Ni9O14 in P-1, no. 2 by r²SCANh → net magnetic moment μ 0.00 Bohr magnetons per atom
ditantalum pentoxide (Ta2O5) in C2/m, no. 12 by hybrid DFT (HSE06) → calculated lowest direct bandgap 3.65 eV, calculated fundamental gap including spin–orbit effects 3.10 eV, ρ 7.45 g/cm³, ΔE vs. competing phases 13 meV atom⁻¹ [experiment: Ta2O5 (Amm2): band gap 4.0 eV (powder, diffuse reflectance); Ta2O5 (phase not stated): band gap 4.2 eV (300 K), density 8.2 g/cm³ (printed as specific gravity)]
Hf2SbN in P6_3/mmc, no. 194 by DFT (r2SCAN) → net magnetic moment μ 0.00 Bohr magnetons per atom
AlGaLi2Si4As8 in P-4, no. 81 by DFT (r2SCAN) → net magnetic moment μ 0.00 Bohr magnetons per atom
VOs in Pm-3m by DFT (r2SCAN) → B_0 296 GPa
Tc2Ti in Cmmm, no. 65 by DFT (r2SCAN) → ρ 9.24 g/cm³, cohesive energy per atom 6.15 eV atom⁻¹, electronic DOS g(E_F) 0.461 per eV per atom
InSBr in R3m by HSE06+D3, of the electrons alone, at long wavelengths → n 2.214, refractive index anisotropy (Δn) 0.282
IrSnBr5 in C2/m, no. 12 by DFT (r2SCAN) → enthalpy of formation -0.54 eV atom⁻¹
cubic Ta2N3 by DFT (r2SCAN) (remark: the magnetic order is undecided) → net magnetic moment μ 0.06 Bohr magnetons per atom
AlOs4TaTiSc in P4/mmm, no. 123, (211) slab by DFT (r2SCAN) → γ_surf 3.09 J m-2
TiPtBa2O6 in Fm-3m, no. 225 by hybrid DFT (HSE06) → calculated electronic band gap 2.51 eV
RhLa4Te3 in I4_132, no. 214 by r²SCAN+rVV10 → ρ 6.68 g/cm³, cohesive energy per atom 5.32 eV atom⁻¹, electronic DOS g(E_F) 0.536 per eV per atom
LaNaCs2H6 in Fm-3m, no. 225 by hybrid DFT (HSE06) → calculated lowest direct bandgap 3.42 eV, calculated fundamental gap including spin–orbit effects 3.20 eV, ρ 3.30 g/cm³, ΔE vs. competing phases 130 meV atom⁻¹
Bi2SeS2 in Pnma by r²SCAN+rVV10 → net magnetic moment μ 0.00 Bohr magnetons per atom
Zn2SrF6 in P-31m, no. 162, (10-11) slab by DFT (r2SCAN) → γ_surf 0.52 J m-2
Pd5Tl3 in Cmcm, neutral Pd vacancy, Pd-rich by DFT (r2SCAN) → defect formation enthalpy ΔH_f 0.40 eV
CdSe2 in Pnnm, no. 58 by r²SCANh → calculated lowest direct bandgap 1.34 eV, calculated fundamental gap including spin–orbit effects 0.93 eV, ρ 5.90 g/cm³, ΔE vs. competing phases 79 meV atom⁻¹
SnMgLi2Se4 in P2_1, no. 4 by the study of doping limits (r²SCAN+rVV10, against HSE06's band edges) → p-type pinning energy relative to the VBM 1.01 eV, n-type doping limit below the conduction band minimum 1.05 eV, lower of the n-type and p-type doping limits 1.01 eV
Ti2Bi2TlNaO8 in P2_1, no. 4 by r²SCAN+rVV10 → electron effective mass for density of states calculations 3.12 m_0, m*_DOS,h 1.79 m_0, smallest splitting between the lowest and next conduction bands near the conduction band minimum 0.00 eV, smallest principal value of the conduction-band effective mass tensor 0.85 m_0, energy separation between the CBM and the opposite-spin conduction band edge 0.00 eV, splitting between the lowest and next conduction bands at the conduction band minimum 0.00 eV
Hf2TlN3 in P2_1/m, no. 11 by DFT (r2SCAN) → net magnetic moment μ 0.00 Bohr magnetons per atom
BeCsSiH5 in P2_1/c, no. 14 by G0W0 from r²SCAN (with r²SCAN's spin-orbit coupling added) → calculated min. direct gap (G0W0, incl. SOC) 6.08 eV, calculated G₀W₀+SOC gap difference E_g(direct) − E_g(fundamental) 0.12 eV
Bi5La3O12 in I2_13, no. 199 by r²SCAN+U → calculated lowest direct bandgap 2.94 eV
SnHgCu2Te2S2 in C2, no. 5 by r²SCAN+rVV10 (remark: 27% if the elements aren't told apart) → dominant facet family's share of the equilibrium crystal shape (ECS) area 19 %
RbCa2Mo2ReO12 in P2/c by DFT (r2SCAN) → ρ 4.67 g/cm³, ΔE vs. competing phases 26 meV atom⁻¹, cohesive energy per atom 5.71 eV atom⁻¹
Pb3Se2S in Pmmn, no. 59 by r²SCAN+rVV10 → net magnetic moment μ 0.00 Bohr magnetons per atom
BiNaSiO5 in Pna2_1, no. 33 by DFT (r2SCAN) → B_0 47 GPa
Pa3YN4 in P4/nmm, no. 129 by DFT (r2SCAN) → B_0 215 GPa
Ga4BeCo5 in P4/mmm, no. 123, (110) slab by DFT (r2SCAN) → γ_surf 1.79 J m-2
strontium pyrotantalate (Sr2Ta2O7) in Cmcm, no. 63 by hybrid DFT (HSE06) → calculated electronic band gap 4.50 eV [experiment: band gap 4.6 eV (powder)]
Zr3Sb in P42/n by DFT (PBEsol) → enthalpy of formation -0.54 eV atom⁻¹
LiVO3·H2O in P2_1/m, no. 11 by hybrid DFT (HSE06) → calculated electronic band gap 4.34 eV
Cu2ZrP2 in I4/mmm, no. 139 by DFT (r2SCAN) → ρ 6.45 g/cm³, ΔE vs. competing phases 251 meV atom⁻¹, cohesive energy per atom 4.58 eV atom⁻¹, electronic DOS g(E_F) 0.33 per eV per atom